PdMnSbBi (space group No. 156)
functional: DFT-PBE
magnetization M: 0.0 μB/atom

potassium chromium platinum fluoride K4CrPtF12 (space group No. 166), +1.5% (0001) biaxial strain, out-of-plane dimension fixed
functional: DFT-PBE
magnetization M: 0.1 μB/atom

intermetallic MnFeCo2 (space group No. 10), +2.4% isotropic strain within the (010) plane
functional: DFT-PBEsol
magnetization M: 2.1 μB/atom

intermetallic MnFePd2 (space group No. 123)
functional: DFT-PBEsol
remark: not the ground state
magnetization M: 1.9 μB/atom

europium palladium germanide EuPd2Ge (space group No. 62)
functional: PBE+U
magnetization M: 0.0 μB/atom

calcium iron gallium oxide Ca3FeGaO6 (space group No. 167)
functional: PBE+U
magnetization M: 0.0 μB/atom

intermetallic Zr2Fe3Ga (space group No. 194)
functional: WC
magnetization M: 0.6 μB/atom

MnZn3P2O9 (space group No. 12)
functional: PBE+U
magnetization M: 0.0 μB/atom

intermetallic CrVBi2 (space group No. 164), +1.6% (0001) biaxial strain, out-of-plane dimension fixed
functional: DFT-PBEsol
magnetization M: 1.2 μB/atom

manganese cobalt niobium oxide Mn2CoNb2O8 (space group No. 15)
functional: DFT-r2SCAN
magnetization M: 0.0 μB/atom

intermetallic RuCoNi2 (space group No. 166)
functional: LAK
magnetization M: 1.0 μB/atom

LiCoV3O8 (space group C2/m)
functional: DFT-r2SCAN
magnetization M: 0.4 μB/atom

B2 ZrCo (space group Pm-3m)
functional: revTPSS
magnetization M: 0.5 μB/atom

CuO2 (space group Fd-3m), at 2 GPa
functional: DFT-PBE
magnetization M: 0.3 μB/atom

VSeS (space group P-6m2)
functional: PBE+D3(BJ)
magnetization M: 0.3 μB/atom

V6O13 (space group C2/m)
functional: r2SCAN+rVV10
magnetization M: 0.2 μB/atom

RuIr2NbO8 (space group Cmm2), -1.6% uniaxial strain along [001]
functional: vdW-DF-cx
magnetization M: 0.0 μB/atom

strontium zirconium ruthenium oxide Sr3ZrRuO7 (space group No. 107), pressurized to 4 GPa
functional: r2SCAN+D3(BJ)
magnetization M: 0.2 μB/atom

lead nickel oxide PbNi2O3 (space group No. 65), pressurized to 4 GPa
functional: DFT (LDA)
magnetization M: 0.1 μB/atom

thallium lithium iron fluoride Tl2LiFeF6 (space group No. 164)
functional: DFT-r2SCAN
magnetization M: 0.5 μB/atom

sodium ruthenium oxide Na2RuO3 (space group No. 12)
functional: DFT-PBE
magnetization M: 0.3 μB/atom

Sr2MnTl2O6 (space group I4/mmm)
functional: PBE+U
magnetization M: 0.0 μB/atom

hexagonal MnCoGe, +2.4% isotropic strain within the (0001) plane
functional: DFT-PBE
magnetization M: 1.1 μB/atom
experimental value: unstrained MnCoGe (P63/mmc): net moment = 0.927 μB/atom

Ba2FeTeO6 (space group No. 139)
functional: DFT-PBEsol
magnetization M: 0.4 μB/atom